Simulation summary

Calculations on BiP$_{3}$O$_{9}$ in C222$_{1}$ with r2SCAN yield a volume of 13.4 Å³ per atom. Experiment gives BiP3O9 (P21/c) a volume of 13.07 Å³/atom (diffraction).

Calculations on KHTeO$_{3}$ in P$\bar{1}$ with r2SCAN yield a volume of 16.7 Å³ per atom.

With r2SCAN, we obtain for the mercury thorium nitride HgTh$_{2}$N$_{2}$ in I4/mmm a volume of 21.7 Å³ per atom.

Calculations on fluorite-type PbF$_{2}$ with r2SCAN yield a volume of 17.3 Å³ per atom. When it is measured, the volume is 17.38 Å³/atom (diffraction).

With r2SCAN, we obtain for Na$_{5}$CuO$_{2}$(OH)$_{2}$ in Pnma a volume of 13.0 Å³ per atom. Experimentally, it has a volume of 13.54 Å³/atom (diffraction).

With r2SCAN, we obtain for Hf$_{7}$B$_{6}$C$_{3}$ in Cmmm a volume of 11.7 Å³ per atom.

Calculations on the silver manganese tantalum sulfide Ag$_{2}$Mn$_{2}$TaS$_{6}$ in C2/m with r2SCAN yield a volume of 19.2 Å³ per atom.

Calculations on Li2HgZnF6 in R3 with r2SCAN yield a volume of 11.1 Å³ per atom.

With r2SCAN, we obtain for the Sr-Ca-Zn compound Sr$_{4}$Ca$_{3}$Zn$_{2}$ in C2/m a volume of 41.8 Å³ per atom.

Calculations on the Eu-Pd-Zn compound EuPdZn in Pnma with r2SCAN yield a volume of 20.9 Å³ per atom.

With r2SCAN, we obtain for Ca2Ni4PtAs3 in P-4m2 a volume of 16.1 Å³ per atom.

Calculations on the U-Co-Al compound UCoAl$_{4}$ in P$\bar{6}$2m with r2SCAN yield a volume of 16.5 Å³ per atom. Experimentally, UCoAl4 (P-62m) has a volume of 16.61 Å³/atom (293 K, diffraction).

With r2SCAN, we obtain for YIn2Al in P4/mmm a volume of 22.7 Å³ per atom.

With r2SCAN, we obtain for Sc$_{4}$SbN$_{3}$ in P6$_{3}$/mmc a volume of 14.0 Å³ per atom.

With r²SCAN+U+rVV10, we obtain for KTl2CrCl6 in P21/c a volume of 27.4 Å³ per atom.

Calculations on the Lu-Pt-Cu compound LuPt$_{2}$Cu$_{3}$ in R3m with r2SCAN yield a volume of 14.8 Å³ per atom.

Calculations on the sodium calcium manganese oxide NaCaMnO$_{4}$ in Cmcm with r²SCAN+U yield a volume of 13.6 Å³ per atom.

Calculations on RbKGeSe$_{2}$S in C2/m with r²SCAN+rVV10 yield a volume of 31.1 Å³ per atom.

Calculations on the potassium lithium vanadium fluoride KLiVF$_{6}$ in C2 with r²SCAN+U yield a volume of 14.6 Å³ per atom.

With r²SCAN+U, we obtain for CoSO4 in Pmn21 a volume of 10.8 Å³ per atom. As measured, CoSO4 (Pnma) has a volume of 11.45 Å³/atom (diffraction).

With r²SCAN+rVV10, we obtain for C$_{10}$H$_{12}$ClF$_{6}$N$_{4}$OPPtS in P$\bar{1}$ a volume of 10.9 Å³ per atom.

Calculations on C$_{38}$H$_{30}$CuN$_{4}$O$_{4}$ in P$\bar{1}$ with r²SCAN+rVV10 yield a volume of 9.2 Å³ per atom.

Calculations on the La-Mg-Ni-Cu compound La$_{2}$Mg$_{4}$NiCu in Amm2 with r2SCAN yield a volume of 22.9 Å³ per atom.

Calculations on the V-Co-Ru compound V$_{2}$Co$_{3}$Ru in Cmmm with r2SCAN yield a volume of 11.9 Å³ per atom.